DFT results

K4BeAs2 in R-3m was studied in HSE06@PBE, where its calculated band gap Eg equals 1.59 eV.
Within SCAN, Li2PtCl6 in Fm-3m is found to have a me* of 0.56 m₀.
rock-salt SrS in Fm-3m (+2.4% biaxial strain in the (001) plane) was studied in PBEsol on HSE06 bands+SOC, where its orientation-averaged electron mobility at 300 K equals 45.69 cm² V⁻¹ s⁻¹, its mean mobility of electrons parallel to the strained plane at T = 300 K equals 49.23 cm² V⁻¹ s⁻¹ and its electron mobility μ⊥ (perpendicular to the strained plane, T = 300 K) equals 38.62 cm² V⁻¹ s⁻¹.
Within r²SCAN+D4, 2H-SiC (biaxial ε∥ = -0.8%, (11-20) plane) is found to have a volume of 10.1 Å³/atom. Experimentally, unstrained SiC (P63mc) has a volume of 10.34 Å³/atom (diffraction).
WSiC2 in P3m1 was studied in DFT-LDA, where its volume equals 11.3 Å³/atom.
RuIr in P-6m2 was studied in DFT (PBEsol) (remark: doubtful), where its ⟨vF⟩ equals 5.544 10⁵ m/s.
CsCl-type RuGa was studied in DFT (PBE), where its volume equals 13.9 Å³/atom. In the lab, it shows a volume of 13.64 Å³/atom (diffraction).
NbMo in Pm-3m was studied in optB88-vdW, where its D(E) averaged from about 0.2 eV below to about 0.2 eV above EF equals 0.605 states/eV per atom.
Within DFT (PBE), CaCu2 in I4/mmm is found to have a heat of formation of -0.01 eV/atom.
Within DFT-LDA, Cu (biaxial ε∥ = -0.75%, (001) plane) is found to have a basal-plane resistivity scaling figure of merit (ρ0λ) of 6.295 10⁻¹⁶ Ω m², a ρ0λ along c of 6.243 10⁻¹⁶ Ω m², an E_strain of 0.642 meV/atom and an average in-plane stress (σxx + σyy)/2 (tensile > 0) of -1.712 GPa.
Within DFT (PBEsol), quartz (SiO2) in P3121 (remark: doubtful) is found to have a κL,c(300 K) of 7.356 W m⁻¹ K⁻¹. Measurements on it find a thermal conductivity of 13 W/(m K) (quartz, single crystal, along c, 298 K).
GeSiC2 in R3m (+3% biaxial strain in the (0001) plane, other dimensions held) was studied in PBE0@PBE, where its calculated direct gap Eg,dir equals 3.360 eV.